Compound, Space group, Case, Method, Remark, Result, experiment
orthorhombic Sb1 Sc1 Te3, "Immm, No. 71", -, PBE, -, density of electronic states g(E) within roughly 0.2 eV on either side of the Fermi level 0.622 states/eV per atom, -
orthorhombic V1 W3, "Cmmm, No. 65", "+1% biaxial strain in the (001) plane, other dimensions held", WC, -, density of electronic states g(E) within roughly 0.2 eV on either side of the Fermi level 0.485 states/eV per atom, -
SrRuO3, I4/mcm, -, PBEsol, -, density of electronic states g(E) within roughly 0.2 eV on either side of the Fermi level 0.519 states/eV per atom; spin polarization near the Fermi level -23.43 %; maximum local spin moment 1.217 Bohr magnetons, "SrRuO3 (Pnma): ordered moment = 1.4 μB (for Ru, neutron powder diffraction)"
SnAl7, P4/mmm, -, r²SCAN, doubtful, density of electronic states g(E) within roughly 0.2 eV on either side of the Fermi level 0.365 states/eV per atom, -